Simulation summary

* KY₂NbO₆ (R3, No. 146): DFT (PBEsol) G_H 48.19 GPa, VRH Young's modulus 126.7 GPa, elastic modulus C11 210.6 GPa, elastic modulus C12 109.6 GPa, elastic modulus C13 65.83 GPa
* ScCu₃In₂O₆ (P3̄m1, No. 164): DFT (PBEsol) G_H 40.25 GPa, VRH Young's modulus 110.2 GPa, elastic modulus C11 190.3 GPa, elastic modulus C12 76.34 GPa, elastic modulus C13 109.6 GPa
* Mg₃Zn₄S₇ (R3m, No. 160), fixed Mg₃Zn₄Se₇ cell: hybrid DFT (HSE06) theoretical lowest direct band-gap energy E_dir 2.766 eV
* Ag₃Al₂GaSe₆ (C2, No. 5): rSCAN (remark: doubtful: it includes the strain energy of another functional's geometry) ΔE_mix vs. P4̄m2 AgAlSe₂ and P4̄m2 AgGaSe₂ 1.017 meV atom⁻¹
* Ga₂At₃ (I4₁/amd, No. 141): HSE03 (remark: doubtful: the k-mesh, or the interpolation on it, may be too coarse) electronic density of states near the Fermi level (within about 0.2 eV) 0.063 states/eV per atom
* Ca₃CuAl₃Si₂ (P6̄2m, No. 189): MACE-MPA-0 (machine-learned potential) min. optical phonon freq. at Γ (imag. as negative) 73.18 cm^-1
* TaVCu₆Zn₄ (I4/mmm, No. 139), at a pressure of 5 GPa: DFT (PBEsol) min. optical phonon freq. at Γ (imag. as negative) 91.38 cm^-1
* Na₂KPS₄ (I4̄2m, No. 121): SG4 volume per atom 25 Å³/atom
* Co₂C (Pnnm, No. 58), -1.2% uniaxial strain parallel to [100]: r2SCAN+rVV10 electronic density of states near the Fermi level (within about 0.2 eV) 0.850 states/eV per atom, strain energy 0.941 meV atom⁻¹, uniaxial stress (+ tensile, − compressive) -2.772 GPa
* rutile-type RuO₂, (001) plane strained biaxially by -2.25%: GFN1-xTB (tight binding) min. optical phonon freq. at Γ (imag. as negative) 153.2 cm^-1
* Cs₂Sr₂PBi (P4mm, No. 99), (100) plane strained biaxially by +1.5%: DFT (PBEsol) theoretical lowest direct band-gap energy E_dir 0.851 eV
* BeZn₃Te₄ (P4̄3m, No. 215), (001) plane strained biaxially by +1.5%: DFT (r2SCAN) static k value 10
* Y₃ZnCu₂ (P4/mmm, No. 123): DFT (PBEsol) ρ_0λ within the basal plane 13.19 10⁻¹⁶ Ω m², product of resistivity and electron mean free path along the c direction 15.87 10⁻¹⁶ Ω m², ν_H 0.283, aggregate compressional wave velocity V_P 4.506 km/s, transverse elastic wave velocity in the polycrystal 2.479 km/s, Debye temperature derived from elastic moduli 300.0 K
* GaNbO₄ (I4̄m2, No. 119): DFT (PBEsol) formation enthalpy -2.3 eV/atom
* HfZrIn (P4/nmm, No. 129): DFT (PBEsol) volume per atom 22 Å³/atom
* SrZnO₂ (Pnma, No. 62), at a pressure of 12 GPa: DFT (r2SCAN) volume per atom 12 Å³/atom [lab value: SrZnO2 (Pnma) at ambient pressure: volume = 13.90 Å³/atom (diffraction)]